compound  space group  case  functional  remark  result  measured
B2 IrAl  -  -  WC  doubtful  D(E) averaged from about 0.4 eV below to about 0.4 eV above E$_{F}$ 0.257 states/eV per atom  -
W$_{2}$Ag  P$\bar{3}$m1, No. 164  (11$\bar{2}$0) surface, 11.6 Å thick  PBE  -  E$_{vac}$ − E$_{F}$ 4.9 eV  -
TiHfCN  I-4m2  Bi substituting for Ti, 1 in 8  AM05  -  D(E) averaged from about 0.4 eV below to about 0.4 eV above E$_{F}$ 0.268 states/eV per atom  -
ordered Hf$_{0.5}$Zr$_{0.5}$TeSe$_{0.75}$S$_{0.25}$  -  ultrathin sheet  PBE  -  avg. NN distance r$_{NN}$ 2.718 Å; height difference Δz between the highest and lowest atoms 3.750 Å; cell length a 7.672 Å; cell parameter along the b axis 13.37 Å; average distance from S to its 3 nearest neighbors 2.557 Å; average distance from Te to its 3 nearest neighbors 2.907 Å  -
ordered Sr$_{0.5}$Ca$_{0.5}$Pt$_{3}$O$_{4}$  Pm$\bar{3}$, No. 200  -  PBE+rVV10L  doubtful: it includes the strain energy of another functional's geometry  excess enthalpy over a mechanical mixture of Pm$\bar{3}$n CaPt$_{3}$O$_{4}$ and Pm$\bar{3}$n SrPt$_{3}$O$_{4}$ -6.404 meV/atom  -
In$_{3}$Ga$_{3}$P$_{4}$As$_{2}$  P3m1, No. 156  substitutional S impurity at the As site (S$_\text{As}$) (next to 4 In), 1/6 substitution  PBE+D3  -  computed largest energy gap near the Fermi level 0.205 eV; computed energy gap between occupied and unoccupied states 0.000 eV  -
TaSi3C4  P3m1  neutral Si vacancy (site 2 of 3), 32-atom cell  PBEsol  -  mean radial displacement of the defect's first coordination shell (positive outward) 0.172 Å; maximum host-atom displacement 0.197 Å  -
NaIn$_{2}$  P6/mmm, No. 191  (10$\bar{1}$1) surface, 13.8 Å thick  PET-OMat-S (machine-learned potential)  -  specific surface energy 0.3 J m-2  -
LiSbSeS  Pm  -  HSE06  doubtful: it includes the strain energy of another functional's geometry  excess enthalpy over a mechanical mixture of P21/m LiSbS$_{2}$ and P21/m LiSbSe$_{2}$ 7.839 meV/atom  -
Ta$_{2}$VC$_{3}$  P$\bar{3}$m1, No. 164  neutral Ta-site vacancy (v$_\text{Ta}$), 24-atom supercell  PBEsol  -  D(E) averaged from about 0.4 eV below to about 0.4 eV above E$_{F}$ 0.335 states/eV per atom  -
TiVO4  I-4m2  -  PBE  -  net magnetic moment μ 0.2 μB/atom  -
wolfram  -  slab model of the (111) surface, approximately 7 Å thick, with Ti on the outermost W sites  PBEsol  -  D(E) averaged from about 0.2 eV below to about 0.2 eV above E$_{F}$ 1.149 states/eV per atom  -
ordered Ga$_{0.5}$Al$_{0.5}$P$_{0.5}$Sb$_{0.5}$  R3m, No. 160  substitutional Ge impurity at the P site (Ge$_\text{P}$), 1/7 substitution  PBEsol  -  D(E) averaged from about 0.4 eV below to about 0.4 eV above E$_{F}$ 0.129 states/eV per atom  -
TiGeSi  C2/c, No. 15  (001) surface, 6.5 Å thick  PBEsol  -  E$_{vac}$ − E$_{F}$ 4.0 eV  -
ZnAl$_{2}$P$_{2}$I$_{2}$  Fmm2, No. 42  ultrathin sheet, layer count 1  LDA  doubtful  electron affinity (EA) 3.7 eV  -
NiPtSi  P31m, No. 157  substitutional In impurity at the Si site (In$_\text{Si}$) (next to 6 Ni and 3 Pt), 1/9 substitution  PBEsol  -  D(E) averaged from about 0.4 eV below to about 0.4 eV above E$_{F}$ 0.378 states/eV per atom  -
ordered In$_{0.25}$Ga$_{0.25}$Al$_{0.5}$N  I$\bar{4}$, No. 82  substitutional Ge impurity at the Al site (Ge$_\text{Al}$) (site 2 of 2), 1/8 substitution  PBE+D3(BJ)  doubtful: it includes the strain energy of another functional's geometry  ΔE$_{sub}$ 3.7 eV  -
C49 titanium disilicide  Cmcm, No. 63  (001) surface, 7.2 Å thick  PET-OMAD-S (machine-learned potential)  -  specific surface energy 1.9 J m-2  -
Ge$_{6}$Si  P1, No. 1  substitutional Al impurity at the Ge site (Al$_\text{Ge}$) (site 1 of 12), 1/24 substitution  optB88-vdW  doubtful: it includes the strain energy of another functional's geometry  ΔE$_{sub}$ 0.0 eV  -
B20 ruthenium monosilicide  -  -  MACE-MPA-0 (machine-learned potential)  -  volume per atom 13 Å³/atom  -
HfSnO$_{4}$  Cmmm, No. 65  -  PBE  -  cell length a 6.847 Å; cell parameter along the b axis 6.897 Å; unit-cell parameter c 3.223 Å; mass per unit volume 7.883 g/cm^3; avg. NN distance r$_{NN}$ 2.093 Å; average distance from Hf to its 6 nearest neighbors 2.091 Å  -
paraguanajuatite (dibismuth triselenide)  -  ultrathin sheet, 2-layer  PBE0@PBE  -  ionization potential 6.2 eV  -
In2AlSb3  P3m1  Cd substituting for In (site 4 of 4), 1 in 12  PBEsol  -  computed energy gap between occupied and unoccupied states 0.000 eV  -
Cs$_{2}$HgTeS  Pmc2$_{1}$, No. 26  -  PBEsol  -  computed E$_{gap}$ 1.7 eV  -
rhombohedral elemental antimony  -  -  PBEsol  -  volume per atom 30 Å³/atom  volume 29.96 Å³/atom (4 K, diffraction)
Nb$_{3}$S$_{4}$  P6$_{3}$/m, No. 176  (0001) surface, 5.0 Å thick  r2SCAN  -  specific surface energy 1.1 J m-2  -
In6Te3Se2S  Cm  sheet, 2 layers  PBE+D3(BJ)  -  cleavage energy E$_{cl}$ 0.3 J m-2  -
ordered Na$_{2}$Se$_{0.75}$S$_{0.25}$  Pm$\bar{3}$m, No. 221  -  r2SCAN  doubtful: it includes the strain energy of another functional's geometry  heat of formation -1.3 eV atom⁻¹  -
SnOS  P2$_{1}$3, No. 198  -  HSE06@PBE  -  computed largest energy gap near the Fermi level 0.846 eV; computed energy gap between occupied and unoccupied states 0.846 eV  -
ordered AlP$_{0.5}$As$_{0.5}$  P3m1, No. 156  (11$\bar{2}$0) surface, 5.9 Å thick  LDA  -  electron affinity (EA) 4.6 eV  -
elemental selenium  Pm$\bar{3}$m, No. 221  -  rev-vdW-DF2  -  volume per atom 23 Å³/atom  Se (P21/c): volume 29.81 Å³/atom (299 K, diffraction)
ordered WS$_{0.25}$Se$_{1.75}$  P3m1, No. 156  neutral S antisite on the W site (S$_\text{W}$) (site 2 of 4), 36-atom supercell, referenced to the pure elements  LDA  doubtful: it includes the strain energy of another functional's geometry  formation enthalpy 4.5 eV  -